Q: What does PBE+D3(BJ) give for a two-dimensional (2D) nanosheet of SSeW in Cm (1-layer slab)?
A: The formation energy is -0.6 eV per atom.

Task: estimate the r2SCAN result for LaSc7 in P-6m2.
Answer: formation energy 0.0 eV per atom

Task: estimate the r2SCAN result for AuCoTh in P63/mmc.
Answer: formation energy -0.3 eV per atom

Task: estimate the r2SCAN result for Ge4Si4TaTi2V in C222.
Answer: formation energy -0.3 eV per atom

Task: estimate the r2SCAN+rVV10 result for a two-dimensional (2D) nanosheet of ordered FeS0.5Se0.5 in P21/m (1-layer slab) (remark: doubtful: it includes the strain energy of another functional's geometry).
Answer: formation energy -0.1 eV per atom

Q: What does r2SCAN+D3(BJ) give for Au3K2RbSb2 in R3m?
A: The formation energy is -0.5 eV per atom.

Task: estimate the PBE result for AlGaIn3Sb5 in R3m (remark: doubtful: it includes the strain energy of another functional's geometry).
Answer: formation energy -0.1 eV per atom

Q: What does PBEsol give for GaSc2Te2Zr4 in Amm2?
A: The formation energy is -0.7 eV per atom.

Task: estimate the PBE+D3(BJ) result for CoOS in P3m1.
Answer: formation energy -0.5 eV per atom

Q: What does PBE give for Ca2CrMoO8 in I-4m2 (remark: doubtful)?
A: The formation energy is -2.5 eV per atom.

Q: What does PBE give for CoGeNiSi in Pmc21 (remark: doubtful: it includes the strain energy of another functional's geometry)?
A: The formation energy is -0.3 eV per atom.

Task: estimate the PBEsol result for ThCu2Ge2 in I4/mmm.
Answer: formation energy -0.5 eV per atom

Q: What does PBE give for Al2InN4Sc in Cmmm?
A: The formation energy is -0.8 eV per atom.

Q: What does r2SCAN+rVV10 give for Ca6GeO2Sn in Fm-3m (remark: doubtful: it includes the strain energy of another functional's geometry)?
A: The formation energy is -1.8 eV per atom.

Q: What does r2SCAN give for Ba2SnPbO6 in Fm-3m (remark: doubtful: it includes the strain energy of another functional's geometry)?
A: The formation energy is -2.2 eV per atom.

In the lab, NiSe (phase not stated) shows a formation enthalpy of -14.1 kcal/mol (298 K).
Q: What does r2SCAN give for NiAs-type NiSe?
A: The formation energy is -0.3 eV per atom.

Q: What does r2SCAN give for ZrScHg6 in P-6m2?
A: The formation energy is -0.2 eV per atom.

Q: What does optB88-vdW give for Au2Ge3K6Si5 in Pm (remark: doubtful: it includes the strain energy of another functional's geometry)?
A: The formation energy is -0.2 eV per atom.

Task: estimate the MACE-MPA-0 (machine-learned potential) result for CSeY2 in R-3m.
Answer: formation energy -1.2 eV per atom

Q: What does PET-OMAD-S (machine-learned potential) give for As8Mo2NbTa in Cm?
A: The formation energy is -0.4 eV per atom.

Experimentally, Pt2Si (I4/mmm) has a formation enthalpy of -213 kJ/mol (298 K).
Task: estimate the LDA result for tetragonal Pt2Si (remark: doubtful: it includes the strain energy of another functional's geometry).
Answer: formation energy -0.7 eV per atom

Experiment gives HfO4Si (I41/amd) a formation enthalpy of -2050 kJ/mol (powder, 298 K, drop solution calorimetry).
Task: estimate the PBE result for HfO4Si in Cmmm (remark: doubtful: it includes the strain energy of another functional's geometry).
Answer: formation energy -2.9 eV per atom

Task: estimate the PET-OMat-S+D3(BJ) (machine-learned potential) result for a two-dimensional (2D) nanosheet of In2Te5 in Cmc21 (1-layer slab).
Answer: formation energy -0.1 eV per atom

Experiment gives CaF2 (Fm-3m) a formation enthalpy of -1220 kJ/mol (298 K).
Q: What does PBE give for CaF2 in Pnma?
A: The formation energy is -3.9 eV per atom.

Task: estimate the r2SCAN result for BiNiP in Pca21 (remark: doubtful: it includes the strain energy of another functional's geometry).
Answer: formation energy -0.1 eV per atom

Q: What does r2SCAN+D3(BJ) give for PtTe in R-3m?
A: The formation energy is -0.4 eV per atom.

Task: estimate the r2SCAN+rVV10+SOC result for Al2GaPtRu2 in Cmmm (remark: doubtful: it includes the strain energy of another functional's geometry).
Answer: formation energy -0.8 eV per atom

Q: What does PET-OMAD-S (machine-learned potential) give for Si5Sn in P3m1?
A: The formation energy is 0.1 eV per atom.

Q: What does PET-OMat-S (machine-learned potential) give for Cu4Pt in R-3m?
A: The formation energy is 0.0 eV per atom.

Task: estimate the PBE result for TaIn3 in Fm-3m.
Answer: formation energy 0.7 eV per atom

Task: estimate the LDA result for a sheet of Sb6SSe4Te4 in Cm (1 layer) (remark: doubtful: it includes the strain energy of another functional's geometry).
Answer: formation energy -0.2 eV per atom

Task: estimate the MACE-MPA-0 (machine-learned potential) result for In5As3Sb2 in Imm2.
Answer: formation energy -0.2 eV per atom